First-principles data

Within PBEsol, CoNiCuAl in I-4m2, tetragonal is found to have a volume per atom of 11.2 Å^3/atom.

Within PBE, InGa2P3 in Imm2, orthorhombic is found to have a volume per atom of 22.6 Å^3/atom.

Within MACE-MPA-0 (machine-learned potential), Ag2LiScCl6 in Fm-3m, cubic is found to have a volume per atom of 23.5 Å^3/atom.

Sn2Ge3 in R-3m, rhombohedral was studied in PET-OMat-S (machine-learned potential), where its volume per atom equals 28.8 Å^3/atom.

LiCNi3 in Pm-3m was studied in PBE, where its volume per atom equals 10.6 Å^3/atom.

Within PBEsol, Li2SrNb2O7 in I4/mmm, tetragonal (-1.5% biaxial strain parallel to (001)) is found to have a volume per atom of 11.6 Å^3/atom. Measurements on unstrained Li2SrNb2O7 (I4/mmm) find a volume of 11.76 Å³/atom (diffraction).

TaVS5 in I4mm, tetragonal was studied in PBE, where its volume per atom equals 31.9 Å^3/atom.

AuNiSn2 in P-6m2, hexagonal (-2.4% biaxial strain parallel to (0001)) was studied in PBE, where its volume per atom equals 19.9 Å^3/atom.

MnFeNi6 in Pmm2, orthorhombic was studied in MEAM (force field), where its volume per atom equals 11.3 Å^3/atom.

NiCuAl2 in P4/mmm (-1% biaxial strain in the (001) plane) was studied in MACE-MPA-0 (machine-learned potential), where its volume per atom equals 12.5 Å^3/atom.

Mn4O3S3 in R32, rhombohedral (+1.5% biaxial strain parallel to (0001)) was studied in PBE, where its volume per atom equals 13.5 Å^3/atom.

Within PET-MAD-S 1.6 (machine-learned potential), Zr2Ge2PCl in P4mm, tetragonal is found to have a volume per atom of 18.4 Å^3/atom.

LaZn in Pm-3m, cubic was studied in PBE, where its volume per atom equals 26.6 Å^3/atom. Measurements on it find a volume of 26.37 Å³/atom (diffraction).

WS2 in P6_3/mmc, hexagonal (+1.5% biaxial strain parallel to (0001)) was studied in PBE+D3(BJ), where its volume per atom equals 17.9 Å^3/atom. As measured, unstrained WS2 (P63/mmc) has a volume of 17.68 Å³/atom (diffraction).

Within PET-OMAD-S+D3(BJ) (machine-learned potential), In2AlGaO6 in R3, rhombohedral (-1.2% biaxial strain parallel to (0001)) is found to have a volume per atom of 10.6 Å^3/atom.

K2TaNbO6 in Pm, monoclinic was studied in MACE-MPA-0 (machine-learned potential), where its volume per atom equals 13.4 Å^3/atom.

Bi5SbSe3Te3 in P3m1, trigonal was studied in LDA, where its volume per atom equals 30.2 Å^3/atom.

Al2NP in P3m1, trigonal was studied in LDA, where its volume per atom equals 14.6 Å^3/atom.

Within PET-MAD-S 1.6 (machine-learned potential), β-Sn3N4 is found to have a volume per atom of 16.8 Å^3/atom.

Mn6O in P-31m, trigonal (uniaxially strained by +1% along [0001]) was studied in CHGNet 0.3.0 (machine-learned potential) (remark: doubtful: it relaxed to a cell whose proportions differ from the given one's by over 8%), where its volume per atom equals 10.3 Å^3/atom.

Within PBE, Fe5Co2PdNi2 in P4/mmm (at 6 GPa) is found to have a volume per atom of 11.7 Å^3/atom.

Within rev-vdW-DF2, Sn3SSe5 in P3m1, trigonal is found to have a volume per atom of 25.7 Å^3/atom.

TaMoN2 in P-3m1 was studied in MACE-MPA-0 (machine-learned potential), where its volume per atom equals 10.5 Å^3/atom.

HgGaAl4Se8 in F-43m, cubic was studied in PBE, where its volume per atom equals 23.7 Å^3/atom.